First-principles data

compound; space group; system; theory; remark; result; experimental value
LaWO4Cl; Pnma; -; DFT-r2SCAN; -; theoretical electronic band gap 3.85 eV; -
MgGa2SiN4; I-42m; -; DFT-r2SCAN; -; "mean phonon frequency ⟨ω⟩ for Mg atoms 351 1/cm; mean phonon frequency ⟨ω⟩ for Ga atoms 240 1/cm; mean phonon frequency ⟨ω⟩ for Si atoms 527 1/cm; mean phonon frequency ⟨ω⟩ for N atoms 614 1/cm"; -
HfV2F8; C2/m; -; r2SCAN+U; -; "Hf a-axis RMS displacement at 298 K 0.088 Å; root-mean-square displacement of hafnium atoms along b at 298 K 0.075 Å; rms displacement of Hf along c at 298 K 0.098 Å; V a-axis RMS displacement at 298 K 0.089 Å; root-mean-square displacement of vanadium atoms along b at 298 K 0.086 Å; rms displacement of V along c at 298 K 0.079 Å"; -
ZrIn2; I4_1/amd; -; DFT-r2SCAN; -; "mean phonon frequency ⟨ω⟩ for Zr atoms 146 1/cm; mean phonon frequency ⟨ω⟩ for In atoms 115 1/cm"; -
GaTe; R-3m; -; r2SCAN+rVV10; without LO-TO splitting; top zone-centre optical mode 290 1/cm; GaTe (monoclinic layered, C2/m): highest zone-centre phonon 280 cm⁻¹ (300 K, Raman spectroscopy)
La5Sn3; P6_3/mcm; -; DFT-r2SCAN; -; "percent a-axis strain at 1% volumetric strain 0.24; Δc/c0 in percent at a ΔV/V0 of 1% 0.53"; -
Ba2Ca2As2O; I4/mmm; -; r2SCAN+rVV10; -; "minimum calcium–oxygen bond distance d_min 2.35 Å; minimum barium–oxygen bond distance d_min 2.86 Å; minimum calcium–arsenic bond distance d_min 3.16 Å"; -
GaSe2; P1; positive charge carriers (holes); HSE06 + spin-orbit coupling; -; "S (900 K, doping 1e+18 cm⁻³) 717 μV/K; S (900 K, doping 1e+19 cm⁻³) 520 μV/K; S (900 K, doping 1e+20 cm⁻³) 323 μV/K; S (900 K, doping 1e+21 cm⁻³) 138 μV/K"; -